formula	symmetry	system	observed	theory	remark	result
Ag2GeS3TeZn	No. 1	point defect V_Zn^{×}, Zn-rich regime	-	r2SCAN+rVV10	-	E_form 2.69 eV
Co2CuSnGe	Pmma	-	-	r2SCAN+rVV10	-	bulk elastic modulus 160 GPa
Mn3Si4	No. 139	-	-	r2SCAN	-	bulk elastic modulus 232 GPa
CdSSn	No. 11	-	-	r2SCAN+rVV10	-	density 5.86 g/cm³; ΔE vs. competing phases 317 meV per atom; E_coh 2.81 eV/atom; total DOS at the Fermi energy 0.27 per eV per atom
As4HgIn4Se	No. 160	point defect V_Se^{×}	-	r2SCAN+rVV10	-	change in net magnetic moment per vacancy 0.00 μB
WMo	Cmmm	(001) surface	-	r2SCAN	-	surface energy 3.29 J/m2
CaCd4O5	No. 187	-	-	r2SCAN	-	theoretical band gap E_g 0.41 eV
orthorhombic gadolinium scandium oxide	-	-	-	a calculation of Ce³⁺'s light (PBEsol ΔSCF and a learned potential's force constants)	-	width of each of the two Ce³⁺ emission bands at room temperature 323 meV
Fe2SiV (2 1 1)	No. 225	-	-	r2SCAN	-	surface energy 2.72 J/m2
Au(NO2)(NO3)4	P21/c	-	volume = 13.02 Å³/atom (293 K, diffraction)	HSE06+D3	-	volume per atom 13.1 Å^3/atom
Ag2CdSe3SiTe	No. 8	-	-	DD-r2SCANH with spin-orbit coupling	-	theoretical band gap E_g 1.39 eV
Au2HfPd (0 0 1)	No. 59	-	-	r2SCAN	-	work function φ 4.54 eV
DyFe2Al2B	P4/mmm	(001) surface	-	r2SCAN	on (001), next to Dy	dissociation barrier of adsorbed CH4 (r2SCAN) 0.73 eV; DFT-r2SCAN reaction barrier for CH4 dissociation starting from the free molecule and clean surface 0.45 eV; r²SCAN transition state energy for dissociative chemisorption of CH4 0.45 eV
Hf2Sb3Te	No. 58	-	-	r2SCAN+rVV10	-	volume per atom 24.3 Å^3/atom
TiO (titanium(II) oxide)	No. 189	(10-11) surface	-	r2SCAN	-	r2SCAN-calculated hydrogen adsorption energy ΔE_H -0.949 eV
CTi2Tl MAX phase	-	-	-	r2SCAN	-	magnetic moment per atom 0.00 μ_B/atom